Simulation summary

* rutile SnO2 [P42/mnm]: an optimally tuned hybrid with spin-orbit coupling calculated band gap 3.65 eV [experiment: band gap 3.6 eV (300 K, optical)]